Computed values

NaCo4F10 (C2/c, monoclinic) was studied in r2SCAN+U, where its net magnetization equals 0.47 Bohr magnetons per atom.
GdBO3 (Pm-3m, cubic) was studied in r²SCAN, where its net magnetization equals 0.00 Bohr magnetons per atom. Measurements on GdBO3 (C2/c) find a saturation moment per atom of 1.32 μB (powder, 2 K, magnetisation saturated in 9 T).
MgB2ON2 (Cmc2_1, orthorhombic) was studied in r²SCAN, where its ρ equals 3.14 g/cm^3, its ΔE vs. competing phases equals 302 meV atom⁻¹ and its E_coh equals 6.03 eV per atom.
Within r²SCAN, BaMgMn4As4 (I4mm, tetragonal) is found to have a volume per atom of 22.1 Å³ per atom.